Crystal, Space group, System, experimental value, Functional, Remark, Result
Ti₃Fe₂Ga(110) slab, "P4/mmm, tetragonal", 4.1 Å film, -, rMS-RPBEl, -, density of states N(E) averaged over approximately E_F ± 0.2 eV 0.863 states/eV per atom
MgCu2GeSe4, I-42m, "(100) surface, 14.3 Å film", -, LDA, doubtful: it includes the strain energy of another functional's geometry, γ_surf 0.88 J/m^2
NbCoP, "Pnma, orthorhombic", -, -, PBEsol, -, density of states N(E) averaged over approximately E_F ± 0.4 eV 0.712 states/eV per atom
SrIn₂O₄, "Fd3̄m, cubic", "N-on-O substitution, 1 in 16", -, MACE-MPA-0 (machine-learned potential), -, ΔE_sub 4.46 eV
BSe, "R3m, rhombohedral", "sheet, 2 layers", -, PBEsol+D3(BJ), -, ionization energy 5.03 eV
Cd2SPo, I-42d, -, -, PBEsol, -, Voigt–Reuss–Hill shear modulus 13.62 GPa; polycrystalline Young's modulus (Hill) 37.25 GPa; C11 57.98 GPa; C12 40.77 GPa; C13 41.65 GPa; C33 56.45 GPa
HfCuGaAl, "Pmmm, orthorhombic", "neutral H interstitial, 32-atom cell, from the pure elements", -, N12, doubtful: it includes the strain energy of another functional's geometry, E_f 0.20 eV
BaMgCu2, R-3m, -, -, r²SCAN, -, density of states N(E) averaged over approximately E_F ± 0.2 eV 0.550 states/eV per atom; average Fermi velocity 5.604 10⁵ m/s
FeCo₃Ni₃, "P6₃/m, hexagonal", "neutral Ni antisite on the Co site, 28-atom cell, from the pure elements", -, MACE-MPA-0 (machine-learned potential), -, E_f -0.03 eV
Hf₄IrAu, "P4/mmm, tetragonal", -, -, PBEsol, without LO-TO splitting, maximum zone-center phonon frequency (no LO-TO splitting) 176 cm-1
CdHg2Te3, F222, "(110) surface, 6.0 Å film", -, HSE06, doubtful: it includes the strain energy of another functional's geometry, γ_surf -0.30 J/m^2
CaIrO3-type MgSiO₃, -, -, "MgSiO3 (enstatite, Pbca): band gap = 8.8 eV (300 K, normal-incidence specular reflectance)", HISS, -, theoretical energy gap 8.43 eV
ThCr2Si2-type SrCo₂Si₂, "I4/mmm, tetragonal", "neutral Si vacancy, 25-atom cell, from the pure elements", -, HSE06, doubtful: it includes the strain energy of another functional's geometry, E_f 3.58 eV
Sr2PtZn3Ge4, P-4m2, "neutral Zn vacancy (5-fold site), 30-atom cell, from the pure elements", -, SevenNet-0 (machine-learned potential), -, E_f 0.41 eV
luzonite Cu₃AsS₄, -, "N-on-S substitution, 1 in 16", -, PBEsol, -, ΔE_sub 1.73 eV
Pb2CdSnSe4, R3m, "(11-20) surface, 4.2 Å film", -, HSE06, -, ionization energy 5.31 eV
InNbO₄, "C2/m, monoclinic", -, InNbO4 (P2/c): volume = 11.96 Å³/atom (diffraction), MACE-MPA-0 (machine-learned potential), -, cell volume per atom 14.9 Å³/atom
InAlTe₃(010) slab, "P2₁/c, monoclinic", 4.1 Å film, -, HSE12+SOC, -, theoretical E_g (direct) 2.684 eV
HfSn₂S₆, "C2/m, monoclinic", "sheet, 1 layer", -, MACE-MPA-0+D3(BJ) (machine-learned potential), -, cleavage energy E_cl 0.41 J/m^2
VSnO₄, "I4₁md, tetragonal", -, -, r²SCAN+D3(BJ)-ATM, -, ΔE_f -2.23 eV/atom
Co₄ZnGa₃(112̄0) slab, "R3̄m, rhombohedral", 8.0 Å film, -, HSE06, "doubtful: the cells may be in different spin or electronic states, so their differences needn't come from the stated change", density of states N(E) averaged over approximately E_F ± 0.2 eV 0.377 states/eV per atom
Cs₂Al₂P₂S(010) slab, "C2/m, monoclinic", 9.9 Å film, -, r²SCAN, -, E_vac − E_CBM 1.75 eV
MgHg2ZnTe4, R3m, "(11-20) surface, 11.3 Å film", -, HLE16, -, E_vac − E_CBM 5.08 eV
Co₃PdNi(001) slab, "Cmcm, orthorhombic", 4.0 Å film, -, r²SCAN, -, WF 4.77 eV
In₂SnS, "I4̄2d, tetragonal", -, -, PBEsol, -, C44 22.90 GPa; Hill-averaged Poisson ratio 0.332; polycrystalline longitudinal sound velocity 3.513 km/s; polycrystalline shear wave velocity 1.763 km/s; elastic Debye temperature θ_D 188.4 K
Rb₂Ba₂AsSb, "P4mm, tetragonal", -, -, PET-OMat-S (machine-learned potential), -, cell volume per atom 48.9 Å³/atom
Fe₇Co, "Fmmm, orthorhombic", "Pt-on-Co substitution, 1 in 4", -, PBEsol, doubtful, a 4.827 Å; cell length b 7.077 Å; cell length c 9.660 Å; average bond length at the dopant site (12 nearest neighbors) 2.508 Å; relative variation of the volume per atom 1.889 %
In₃Sn(111) slab, "Pm3̄m, cubic", 13.6 Å film, "bulk In3Sn (I4/mmm): band gap = 0 eV (a metal, no gap)", HSE06, -, theoretical energy gap 0.00 eV
ZnSiO₃, "Ibam, orthorhombic", "Se-on-O substitution (site 1 of 3), 1 in 24", -, HSE06, -, theoretical max. energy gap near E_F 4.500 eV; theoretical HOMO-LUMO gap 4.500 eV
SrPtH₄(001) slab, "Immm, orthorhombic", 14.0 Å film, -, HSE06, -, γ_surf 0.22 J/m^2
LaTiP2O8, C2, -, -, r²SCAN, -, largest local spin magnetic moment μ_spin 0.745 μ_B
ScZr2Ni2, P4/mbm, -, -, r²SCAN+rVV10, -, ΔE_f -0.35 eV/atom